Formula & Space group & Case & Theory & Remark & Result & observed \\
\hline
fcc ruthenium & - & - & PBEsol & doubtful & stiffness matrix element C12 253.7 GPa & - \\
PbAl$_2$ZrO$_6$ & Imm2 & - & MACE-MPA-0+D3(BJ) (machine-learned potential) & - & lowest optical-branch frequency at the BZ center (negative for an imaginary mode) -200.6 1/cm & - \\
SnMgO2 & P4mm & - & LDA & - & computed minimum direct band gap 1.882 eV & - \\
ordered GeS$_{0.5}$Te$_{0.5}$ & Cm & - & PBE0 & - & computed energy gap 1.30 eV & - \\
Ca$_4$GeN$_4$ & P2$_1$/c & +1.5% (010) biaxial strain & r2SCAN & - & volume per atom 15.7 Å^3/atom & - \\
C15 yttrium dialuminide & - & - & PBE & - & theoretical density 3.885 g/cm³; mean distance to the closest neighbouring atom 2.945 angstrom; a 7.876 angstrom; ⟨d$_{NN}$⟩ (Y site, 16-fold coordination) 3.301 angstrom & density = 3.933 g/cm³ (X-ray density), a = 7.86 Å (MgCu2 type (C15)) \\
cubic magnesium stannide & - & - & PET-MAD-S 1.6+D3(BJ) (machine-learned potential) & - & modulus of rigidity (Hill average) 33.92 GPa; polycrystalline Young's modulus (Hill) 81.64 GPa; stiffness matrix element C11 84.83 GPa; stiffness matrix element C12 26.39 GPa; stiffness matrix element C44 37.47 GPa; ν$_H$ 0.203 & shear modulus = 34.2 GPa (single crystal, isotropic average of measured single-crystal elastic constants), C11 = 82.4 GPa (sound velocities), C12 = 20.8 GPa (300 K), C44 = 36.6 GPa (sound velocities) \\
PbSrFeBiO6 & F-43m & at 4 GPa & HSE06 & - & net spin moment 0.31 Bohr magnetons per atom & - \\
tetragonal platinum(II) oxide & - & lattice fixed to that of PdO & AM05 & - & lowest optical-branch frequency at the BZ center (negative for an imaginary mode) 135.7 1/cm & - \\
willemite-II Si3N4 & I-43d & +1% uniaxial strain along [111] & PBEsol & - & lowest optical-branch frequency at the BZ center (negative for an imaginary mode) 272.0 1/cm & - \\
zinc germanium nitride (ZnGeN$_2$) & R3m & uniaxially strained by +1% along [0001] & PBE & - & elastic strain energy 0.957 meV/atom; σ (uniaxial, tension positive) 2.522 GPa & - \\
arsenic triiodide (AsI$_3$) & R$\bar{3}$ & - & PBEsol+D3 & - & hole effective mass (harmonic mean over directions) 1.165 mₑ & - \\